First-principles data

Task: estimate the r2SCAN meta-GGA result for SnGe3Te4 in Cm, No. 8 (-1.5% biaxial strain in the (001) plane).
Answer: lattice parameter a 7.719 Å, unit-cell parameter b 4.194 Å, length of lattice vector c 14.59 Å, crystal density 6.104 g/cc, nearest-neighbor distance averaged over all atoms 2.837 Å and shortest Ge–X distance (X in the first shell) 2.807 Å

Q: What does PBE+D3(BJ) give for wurtzite cadmium selenide in P6_3mc, No. 186?
A: The atomic volume is 28.4 A^3/atom.
Experiment gives it a volume of 28.05 Å³/atom (diffraction).